DFT results

In the lab, Rb (Im-3m) shows a band gap of 0 eV (a metal, no gap). When Rb (I4/mmm) is calculated with HSE06, the calculated energy band gap is 0.00 eV.

We ran PBEsol on HfSiO4 (hafnium(IV) silicate) (I41md) (remark: doubtful: the cell and its end members may not have kept one structure) and found that its excess enthalpy over a mechanical mixture of P42/mnm HfO2 and P42/mnm SiO2 is 158.8 meV/atom.

When the (100) surface of TaSi2C3 (I-4m2) (9.5 Å film) is calculated with MS1, the WF is 4.20 eV.

We ran HSE06 on CsAgRuBr6 (P312) (remark: doubtful: the cells may be in different spin or electronic states, so their differences needn't come from the stated change) and found that its calculated energy band gap is 0.19 eV.

We ran HSE06 on Pt3NiO8 (R-3m) and found that its calculated energy band gap is 1.89 eV.

When an atomically thin sheet of W2N3 (ditungsten trinitride) is calculated with HISS, the DOS near EF (about ±0.4 eV) is 0.250 states/eV per atom.

When AlCo7Si8 (P1) (far pair) is calculated with PET-OMat-S (machine-learned potential), the pair interaction energy (negative = attractive) is 0.577 eV.

We ran PBEsol on Fe substituting for W in ZnWO4 (P2/c) (1 in 4) and found that its M_tot per cell is 2 μ_B and its maximum local spin moment is 1.461 μ_B.

When NaFeP (P4/nmm) is calculated with r²SCAN, the volume is 15.8 Å³/atom.

When a (11-20)-oriented Ti4Ru surface (R-3m) (4.4 Å thick film) is calculated with vdW-DF (remark: doubtful: it includes the strain energy of another functional's geometry), the γ_surf is 1.99 J m-2.

When Cu3AgV4O12 (Im-3) is calculated with r²SCAN (remark: doubtful: the cell and its end members may not have kept one structure), the excess enthalpy over a mechanical mixture of Im-3 CuVO3 and Im-3 AgVO3 is -43.47 meV/atom.

When NiO (Fm-3m) is measured, the volume is 9.11 Å³/atom (diffraction). We ran SCAN+rVV10 on NiO (nickelous oxide) (I4/mmm) and found that its volume is 9.1 Å³/atom.

When TaRh2Zn (I4/mmm) is calculated with r2SCAN+SOC, the DOS near EF (about ±0.2 eV) is 0.299 states/eV per atom and the average Fermi velocity is 6.499 10⁵ m/s.

We ran r²SCAN on RbMnVBr6 (P312) (remark: doubtful: the run may have ended in a false, metastable or unconverged electronic or spin state) and found that its DOS near EF (about ±0.4 eV) is 0.447 states/eV per atom.

We ran SevenNet-0 (machine-learned potential) on a (100)-oriented Ti2MoGe2 surface (P4/mbm) (13.2 Å thick film) and found that its γ_surf is 1.96 J m-2.

When a (100)-oriented Cs5AuBr4 surface (I4/mmm) (10.2 Å thick film) is calculated with AM05, the VBM depth below vacuum is 4.08 eV.

We ran PBEsol on Ca3Au8Sn3 (P-1) and found that its DOS near EF (about ±0.4 eV) is 0.374 states/eV per atom.

We ran HSE06 on the (100) surface of Sr2HfS4 (Pbam) (14.6 Å film) and found that its mean nearest-neighbour (NN) spacing is 2.636 Å, its z_max − z_min of the slab's atomic positions is 13.98 Å and its shortest interatomic distance is 2.390 Å.

We ran HSE06 on a (100)-oriented VRh8 surface (I4/mmm) (8.0 Å thick film) and found that its calculated energy band gap is 0.00 eV.

We ran optPBE-vdW on a (100) slab of CaCuAl (film thickness ~14 Å, plane indexed on the ordered lattice, Pt replacing the outermost Cu atoms) (remark: doubtful) and found that its DOS near EF (about ±0.2 eV) is 0.556 states/eV per atom.

When a (010)-oriented Y2Hf2N3 surface (C2/m) (6.7 Å thick film) is calculated with r²SCAN, the mean nearest-neighbour (NN) spacing is 2.149 Å, the z_max − z_min of the slab's atomic positions is 5.226 Å and the shortest interatomic distance is 2.022 Å.

When a gallium atom occupying a platinum lattice site (site 3 of 3) in PtS (platinous sulfide) (P42/m) (1-in-16 replacement) is calculated with r²SCAN, the cell length a is 6.465 Å, the unit-cell edge length c is 6.645 Å, the mean dopant–neighbour distance over the 4 closest atoms is 2.486 Å and the relative change in mean atomic volume is 0.908 %.

When a (110)-oriented BaCaZnAs2 surface (Cmc21) (4.2 Å thick film) is calculated with PBEsol, the mean nearest-neighbour (NN) spacing is 2.652 Å, the z_max − z_min of the slab's atomic positions is 3.317 Å and the shortest interatomic distance is 2.429 Å.

We ran PBEsol on Pb3Hg3SeTeS4 (Cm) and found that its E_f is -0.22 eV atom⁻¹.

We ran LDA on a bismuth atom occupying a titanium lattice site (next to 3 C and 1 N) in Ti8C3N2 (C2/m) (1-in-16 replacement) (remark: doubtful: it includes the strain energy of another functional's geometry) and found that its substitution energy is 6.15 eV.

We ran r²SCAN on neutral zirconium on the hafnium site (site 2 of 6) in Hf6ZrNbN8 (Cm) (periodic cell with 48 atoms) and found that its average outward movement of the atoms coordinating the defect site is 0.041 Å and its largest displacement of a host atom is 0.043 Å.

When a neutral Pt vacancy (next to 3 Ag and 9 Pt) in Pt3Ag (P-6m2) (36-atom cell) is calculated with r²SCAN, the average outward movement of the atoms coordinating the defect site is -0.049 Å and the largest displacement of a host atom is 0.074 Å.

We ran HSE06 on a chromium atom occupying a copper lattice site (site 1 of 2) in monoclinic Cu2SiS3 (x_Cr = 8.33%) and found that its cell length a is 6.371 Å, its length of lattice vector b is 11.29 Å, its unit-cell edge length c is 6.298 Å, its mean dopant–neighbour distance over the 4 closest atoms is 2.437 Å and its relative change in mean atomic volume is 1.104 %.

When a (11-20)-oriented BaPdZnAl surface (R3m) (4.4 Å thick film) is calculated with TASK, the WF is 2.62 eV.

When NdCuAl3 (I4mm) is calculated with r²SCAN, the DOS near EF (about ±0.2 eV) is 0.501 states/eV per atom, the spin polarisation in the vicinity of the Fermi level is 38.17 % and the maximum local spin moment is 2.800 μ_B.

We ran r²SCAN on an aluminum atom occupying a germanium lattice site in HfTi9Ge6 (P312) (1-in-12 replacement) and found that its DOS near EF (about ±0.4 eV) is 0.668 states/eV per atom.

When a neutral gallium-site vacancy (next to 4 Sb) in Ga7P3As2Sb2 (Cm) (supercell size: 42 atoms, reference: pure elements) is calculated with PBEsol, the energy of formation is 0.71 eV.